DFT results

crystal & symmetry & case & theory & result & measured \\
\hline
Mg2VO4 & Fd-3m & spins alternating (001) planes & DFT-PBEsol & magnetic moment 0.0 μB per atom & - \\
zinc-blende ZnTe & - & - & DFT (LDA) & volume per atom 27 A^3/atom & volume = 28.22 Å³/atom (diffraction) \\